Formula	Symmetry	System	expt.	Theory	Calculated lowest direct bandgap [eV]
Ga4P3As	P-4m2	-	-	GW (G₀W₀@PBE)	2.124
rock-salt barium sulfide	-	(110) plane strained biaxially by -2.4%, remaining dimensions unchanged	unstrained BaS (NaCl structure, Fm-3m): smallest direct gap 3.94 eV (2 K, at X)	GW (G₀W₀@PBE)	3.328
alpha-lithium oxide	-	6 GPa	-	HSE06@PBE	7.616
Ti₂Pt₂GeSi	No. 115	-	-	GW (G₀W₀@PBEsol)	1.296
B3 beryllium sulfide	-	+0.5% [110] uniaxial strain	-	rSCAN	6.141
3C-silicon carbide	No. 216	+1.5% [111] uniaxial strain	unstrained SiC (cubic, F-43m): smallest direct gap 6.0 eV (300 K)	HSE06	5.632
HfPtSi	F-43m	-	-	HSE06@PBE	2.727
tetragonal rutile tin dioxide	-	(001)-plane biaxial strain: -1.5%	unstrained SnO2 (P42/mnm): band gap 3.6 eV (300 K, optical)	GW (G₀W₀@PBE)	2.624
α-alane (aluminum hydride)	-	(0001)-plane biaxial strain: +0.75%	unstrained AlH3 (R-3c): optical gap 3.72 eV (powder, UV-vis diffuse reflectance absorption edge)	mBJ	4.235
tetragonal PbTiO3	P4mm	-	-	GW (G₀W₀@PBE)	3.903
NaCl-type strontium sulfide	-	-	smallest direct gap 4.83 eV (NaCl structure, 2 K, at X)	HSE06@PBE	3.996
MgHgSeTe	No. 160	-	-	r2SCAN0	1.922
In2AlPAs2	I-4m2	on the lattice of In2GaPAs2	-	LDA	0.606
K2PdBr4	P4/mmm	-	optical gap 1.82 eV (single crystal, 8 K, optical absorption)	PBEsol	1.184
half-Heusler HfPdSn	-	-	-	LDA	1.280
orthorhombic SiS2	Ibam	-	-	HSE06@PBE	4.130